Simulation summary

PBE gives AgAuB4C4 (P2/m) a cell parameter a of 4.655 angstrom, a b-axis lattice constant of 2.740 angstrom, a unit cell dimension c of 9.251 angstrom, a crystal density of 5.576 g/cc, a mean nearest-neighbour distance of 1.690 angstrom and a ∠(a, c) of the conventional cell of 90.22 deg. r2SCAN predicts that BaAl2ZrO6 (P4/mmm) has a conduction-band effective mass of 0.65 mₑ. r2SCAN predicts that Zr2AlN MAX phase has a density of states N(E) averaged over approximately EF ± 0.2 eV of 0.375 states/eV per atom. LDA predicts that Mg2SSe (P-4m2) (+3.6% biaxial strain in the (001) plane) has a mean atomic volume of 23.7 Å³/atom. MACE-MPA-0 (machine-learned potential) gives AuCuIn4 (I422) a mean atomic volume of 21.7 Å³/atom. PBE predicts that CSnO4 (P21) (remark: without LO-TO splitting) has a highest phonon wavenumber at q = 0 (without LO–TO splitting) of 1136 cm^-1. PBEsol gives B2PSb (R3m) a formation enthalpy of 0.13 eV per atom. PBE predicts that AuIn4 (I4/mmm) (on the lattice of CuIn4) has a density of states N(E) averaged over approximately EF ± 0.2 eV of 0.398 states/eV per atom. rigid-ion Morse (force field) gives SnSiO4 (Cmmm) (at 2 GPa) a lowest optical-branch frequency at the BZ center (negative for an imaginary mode) of -209.0 cm^-1. TPSS predicts that ScGe2TaO6 (Amm2) has a mean atomic volume of 13.4 Å³/atom. PBE gives Ga3AlN4 (Cm) (Cm order with 42% unlike pairs) a mean atomic volume of 11.5 Å³/atom. MACE-MPA-0 (machine-learned potential) predicts that Ta3Se8 (R-3) has a lowest optical-branch frequency at the BZ center (negative for an imaginary mode) of -58.82 cm^-1. PET-MAD-S 1.6 (machine-learned potential) predicts that BaSrF4 (P4/mmm) (+2% biaxial strain in the (100) plane, other dimensions held) has a strain energy of 6.902 meV atom⁻¹ and an avg. in-plane stress (+ = tension) of 2.878 GPa. LDA gives Rh4PbAs (R-3m) (remark: doubtful: it includes the strain energy of another functional's geometry) a formation enthalpy of -0.02 eV per atom. Experimentally, unstrained Ge (Fd-3m) has a volume of 22.64 Å³/atom (298 K, diffraction). PBEsol predicts that 2H-Ge (+2.4% biaxial strain in the (10-10) plane) has a mean atomic volume of 23.7 Å³/atom. LDA predicts that Hf2ZrO6 (Immm) has a calculated VBM–CBM gap of 3.44 eV. PBE+U predicts that Fe2OF3 (Cmcm) (remark: not the ground state) has a magnetization M of 1.50 Bohr magnetons per atom. PBE+D3 predicts that Hg4SeTe3 (P-43m) (-3.6% uniaxial strain along [111], other dimensions held) has a strain energy of 4.671 meV atom⁻¹ and an applied uniaxial stress (σ > 0 for tension) of -1.272 GPa. PBEsol predicts that Nb4AsP3 (Pmm2) (remark: doubtful) has a density of states N(E) averaged over approximately EF ± 0.2 eV of 0.130 states/eV per atom. PBE predicts that Fe2IrB2 (Pnnm) has a magnetization M of 0.78 Bohr magnetons per atom. PET-MAD-S 1.6 (machine-learned potential) predicts that Mg3ZnCd2S3Se3 (Cm) (-3% uniaxial strain along [010]) has a mean atomic volume of 24.4 Å³/atom. HSE06 predicts that Tl2ZnTiS4 (C2/m) has a calculated VBM–CBM gap of 1.05 eV. HSE06 predicts that VFeP2S6 (C2) has a calculated VBM–CBM gap of 2.32 eV. MACE-MPA-0 (machine-learned potential) predicts that NbTaV2O8 (Pm) (+1% biaxial strain in the (001) plane) has a strain energy of 1.694 meV atom⁻¹ and an avg. in-plane stress (+ = tension) of 2.327 GPa.